V3Fe2CuO12 in #2 by r2SCAN+U → highest magnetic moment on any atom 3.94 μ_B, magnetization 0.00 T, magnetic energy difference ΔE = E_other − EFM (lowest-energy other order) -6 meV per magnetic atom
full-Heusler PbMnRh2 by r2SCAN meta-GGA → net magnetic moment μ 1.26 μB/atom [experiment: saturation moment per atom = 1.03 μB (saturation magnetisation)]